Task: estimate the GLLB-SC result for w-BN ((112̄0) biaxial strain, ε = -1.6%).
Answer: directionally averaged hole effective mass (harmonic mean) 0.699 m0

Q: What does PBE give for Fe2Pt3Ni3 in C2/m?
A: The volume is 13.1 Å³/atom.

Task: estimate the PBEsol result for Hg2Cd4Se3Te3 in P3m1 (on the lattice of Hg2Zn4Se3Te3).
Answer: nearest-neighbor distance averaged over all atoms 2.579 Å and average of the 4 shortest interatomic distances from the Cd site 2.596 Å

Task: estimate the PBE result for Ni2Cu3Al in Pm (+2.4% biaxial strain in the (001) plane).
Answer: average DOS within approximately ±0.4 eV of the Fermi level 0.777 states/eV per atom, spin polarization P close to the Fermi level -26.82 %, largest local magnetic moment (spin contribution) 0.389 μ_B, ΔE vs. the undeformed cell 11.14 meV/atom and mean in-plane stress σ∥ (positive = tensile) 5.907 GPa

Task: estimate the PBEsol result for ordered KTa₀.₅Nb₀.₅O₃ in P4/mmm (remark: without LO-TO splitting).
Answer: highest optical phonon frequency at Γ 820 1/cm

Task: estimate the PBE result for ordered In₀.₅Al₀.₅YN₂ in P3m1.
Answer: calculated Eg^dir 1.202 eV

Task: estimate the LDA result for ordered Cd₀.₅Zn₀.₅Se₀.₅Te₀.₅ in P3m1.
Answer: formation energy from the elements -0.42 eV per atom

Task: estimate the r²SCAN+D3(BJ) result for Al₃As₂Sb in P3m1 (+1.5% strain applied along the [0001] axis).
Answer: ΔE vs. the undeformed cell 2.183 meV/atom and uniaxial stress (tension positive) 1.889 GPa

Q: What does r2SCAN give for TiW2Al in Fm-3m?
A: The average DOS within approximately ±0.2 eV of the Fermi level is 1.393 states/eV per atom and the average Fermi velocity is 2.936 10⁵ m/s.

Task: estimate the PBE result for GeSe₂ in I4̄2d (+3% strain applied along the [001] axis) (remark: without LO-TO splitting).
Answer: highest optical phonon frequency at Γ 281 1/cm

Q: What does PET-OMat-S (machine-learned potential) give for ordered MgScAl₀.₅Ga₀.₅O₄ in Pm (+1.6% strain applied along the [100] axis)?
A: The volume is 11.4 Å³/atom.

Q: What does revTPSS give for SrAl₂ZrO₆ in R32 (remark: doubtful)?
A: The directionally averaged hole effective mass (harmonic mean) is 1.880 m0.

Q: What does PBEsol give for Lu₂CoRu₅B₄ in Cmmm ((010) biaxial strain, ε = +2%)?
A: The average DOS within approximately ±0.4 eV of the Fermi level is 0.677 states/eV per atom, the ΔE vs. the undeformed cell is 11.63 meV/atom and the mean in-plane stress σ∥ (positive = tensile) is 7.352 GPa.

Task: estimate the PBEsol result for LiZn₇ in P6̄m2.
Answer: density 6.909 g cm⁻³, nearest-neighbor distance averaged over all atoms 2.667 Å, cell parameter a 2.733 Å, lattice parameter c 17.27 Å and average of the 12 shortest interatomic distances from the Zn site 2.703 Å

Task: estimate the PBEsol+D3 result for ordered Ge₀.₅Sn₀.₂₅Si₀.₂₅O₂ in Immm.
Answer: calculated Eg^dir 1.707 eV

Q: What does r2SCAN give for TiO2 in P6222?
A: The volume is 19.8 Å³/atom.
Experimentally, TiO2 (P42/mnm) has a volume of 10.38 Å³/atom (diffraction).